First-principles data

Task: estimate the r2SCAN result for Ta10W5Re3Sn2 in R-3m.
Answer: mass per unit volume 17.12 g cm⁻³, cohesive energy per atom 7.60 eV atom⁻¹ and electronic DOS g(E_F) 0.29 per eV per atom

Q: What does HSE06 give for Ti2SeS5 in Pm?
A: The magnetic moment per atom is 0.00 μB per atom.

Q: What does PBE give for MgP4 (magnesium tetraphosphide) in P2_1/c?
A: The magnetic moment per atom is 0.00 μB per atom.

Q: What does r²SCAN+rVV10 give for YInTe2 in R-3m?
A: The mass of tellurium liberated in step 1 relative to initial sample mass is 13.9 %.

Task: estimate the r2SCAN result for Ca2Fe3O8 in P-1.
Answer: largest local moment 2.97 μ_B and saturation magnetic polarisation J_s 0.00 T

Q: What does r²SCAN+rVV10 give for MgH2F4 in Fdd2?
A: The V/N is 8.7 Å^3/atom.

Q: What does r²SCAN+rVV10 give for Ta3As2O10F in C2?
A: The modulus of elasticity in shear is 40 GPa and the tensile modulus is 98 GPa.

Q: What does r²SCAN+U give for Ac2NiTcO6 in P2/c?
A: The magnetic moment per atom is 0.00 μB per atom.

Task: estimate the r2SCAN result for CuNiWS4 in P-42c.
Answer: mass per unit volume 4.57 g cm⁻³ and cohesive energy per atom 4.58 eV atom⁻¹

Task: estimate the r²SCAN+U+rVV10 result for WMoCl6 in F222.
Answer: heat of formation -1.20 eV atom⁻¹

Q: What does PBE give for WFeB in Pnma?
A: The theoretical band gap E_g is 0.00 eV.

Q: What does r²SCAN+rVV10 give for cadmium gallate spinel?
A: The theoretical smallest direct gap is 2.45 eV.
In the lab, CdGa2O4 (Fd-3m) shows a band gap of 3.5 eV (powder, diffuse reflectance).

Task: estimate the r2SCAN result for CsKMnSe4 in Cc.
Answer: largest local moment 4.19 μ_B, saturation magnetic polarisation J_s 0.00 T and lowest energy among non-FM spin configurations, referenced to FM -37.7 meV per magnetic atom

Q: What does r²SCAN+rVV10 give for LiTlCl2 in P63mc?
A: The magnetic moment per atom is 0.00 μB per atom.

Task: estimate the r2SCAN result for Cs5VP2Br2 in P4_2/mmc.
Answer: mass per unit volume 3.99 g cm⁻³, energy relative to the most stable decomposition products 120 meV/atom, cohesive energy per atom 2.78 eV atom⁻¹ and electronic DOS g(E_F) 0.11 per eV per atom

Q: What does r²SCAN+rVV10 give for TlAuSe in Cmme?
A: The V/N is 27.7 Å^3/atom.

Task: estimate the r2SCAN result for Ni3Bi2S2 in R-3m.
Answer: magnetic moment per atom 0.00 μB per atom

Task: estimate the r2SCAN result for Sr2RuP in P4/nmm.
Answer: largest local moment 0.08 μ_B, saturation magnetic polarisation J_s 0.03 T, magnitude of the spin polarisation P at the Fermi energy 0.0 % and lowest energy among non-FM spin configurations, referenced to FM 6 meV per magnetic atom

Task: estimate the r²SCAN+U result for Fe2GeO5 in I4_1/amd.
Answer: maximum altermagnetic splitting ΔE_max 0.54 eV, average altermagnetic (AM) splitting of opposite-spin bands 0.098 eV and stabilization energy of the best altermagnetic state over the best non-altermagnetic state 8.2 meV per magnetic atom

Q: What does HSE06 give for TlAlSe2 in I4/mcm?
A: The V/N is 26.8 Å^3/atom.

Task: estimate the PBE result for NaLiCrO4 in Cmcm.
Answer: V/N 13.1 Å^3/atom

Task: estimate the r2SCAN result for SrGa4 in I4/mmm.
Answer: mass per unit volume 5.82 g cm⁻³, energy relative to the most stable decomposition products -52 meV/atom, cohesive energy per atom 3.11 eV atom⁻¹ and electronic DOS g(E_F) 0.18 per eV per atom

Task: estimate the HSE06 result for Lu4In2O9 in C2/m.
Answer: V/N 12.8 Å^3/atom

Q: What does r²SCAN+U give for BeMnF4 in I41/a?
A: The heat of formation is -3.22 eV atom⁻¹.

Q: What does r²SCAN+U give for double perovskite La2CoTiO6?
A: The magnetic moment per atom is 0.00 μB per atom.

Task: estimate the r2SCAN result for Co2Mn3O8 in Pmn2_1.
Answer: heat of formation -1.81 eV atom⁻¹

Task: estimate the r2SCAN result for NiBe2 in Fd-3m.
Answer: V/N 8.3 Å^3/atom

Q: What does PBE give for K3OI in P6_3/mmc?
A: The V/N is 35.1 Å^3/atom.
In experiments on K3OI (Pm-3m), the volume is 29.49 Å³/atom (diffraction).

Task: estimate the r2SCAN result for CsPdO2 in Cmcm.
Answer: modulus of elasticity in shear 10 GPa and tensile modulus 28 GPa

Q: What does r²SCAN+U+rVV10 give for Mn2FeCl6 in Pnnm?
A: The mass per unit volume is 3.24 g cm⁻³ and the energy relative to the most stable decomposition products is 11 meV/atom.

Q: What does r²SCANh give for Ac2TiO2N2 in I4/mmm?
A: The heat of formation is -2.58 eV atom⁻¹.

Q: What does r2SCAN give for KLaTiReO6 in P42/mmc?
A: The heat of formation is -2.78 eV atom⁻¹.